Simulation summary

Compound  Symmetry  Method  Result  experiment
ZnCd3Se4 (001) surface  I-42m, no. 121  r2SCAN  E_surf 0.5 J/m^2  -
Pd5Te  C2/m, no. 12  r2SCAN+rVV10, from the Fermi surface  average plasma frequency 4.19 eV  -
SrHfO3  Pnma  G0W0@r2SCAN (with r2SCAN's spin-orbit coupling added)  theoretical lowest direct energy gap at the G0W0 level including spin–orbit interaction 6.47 eV; theoretical energy difference between the lowest direct and fundamental quasiparticle gaps (G₀W₀ including spin–orbit coupling) 0.00 eV  -
SnNbHf2 (010) surface  Cmcm, no. 63  r2SCAN  E_surf 1.7 J/m^2  -
Ga4Ti2Zr  I4/mmm, no. 139  r2SCAN  ρ 6.68 g/cm^3; E_hull (compound itself excluded from the hull) -6 meV/atom; cohesive energy per atom 4.35 eV atom⁻¹; electronic DOS g(E_F) 0.61 per eV per atom  -
Cd3Ti4  I4/mmm, no. 139  r2SCAN  transport spin polarisation P_t (negative for minority spin) 0.00 %; smallest principal value of the plasma frequency tensor 3.32 eV; free-carrier plasma frequency along the direction where it is highest 3.81 eV; product of bulk resistivity and electron mean free path 17.3 10⁻¹⁶ Ω m²; ρλ figure of merit along the optimum axis 14.9 10⁻¹⁶ Ω m²; ρ_0λ along the worst transport axis 25.5 10⁻¹⁶ Ω m²  -
In2SrP2  P63/mmc, no. 194  HSE06  mean atomic volume 26 Å^3/atom  volume = 25.86 Å³/atom (90 K, diffraction)
yttrium dodecaboride  Fm-3m, no. 225  r2SCAN  shear modulus μ 213 GPa; tensile modulus 484 GPa  -
α-manganese(II) molybdate  -  Meep, on r2SCAN with the gap of HSE06  wire-grid ER (365 nm) 1.4 dB; WGP transmittance T at λ = 365 nm 94 %  -
Sm2Ti2O7  Fd-3m  r2SCAN  mean atomic volume 12 Å^3/atom  -
TaTiN  P3m1, no. 156  anisotropic Eliashberg theory in r2SCAN  anisotropic Eliashberg T_c (r2SCAN) 0.0 K  -
GaPtSc  Pnma, no. 62  r2SCAN  shear modulus μ 39 GPa; tensile modulus 106 GPa  -